{"compound": "CaAl2O4", "space_group": "P63mc, hexagonal", "method": "r2SCAN meta-GGA", "V/N [Å³/atom]": 18.7, "experimental value": "CaAl2O4 (P21/c): volume 12.76 Å³/atom (diffraction)"}
{"compound": "NaIrO2", "space_group": "R-3m, rhombohedral", "method": "r2SCAN meta-GGA", "V/N [Å³/atom]": 11.1}
{"compound": "La2Th3BSb3", "space_group": "P63/mcm, hexagonal", "method": "r2SCAN meta-GGA", "V/N [Å³/atom]": 28.4}
{"compound": "RaPb", "space_group": "Cmcm, orthorhombic", "method": "r2SCAN meta-GGA", "V/N [Å³/atom]": 45.1}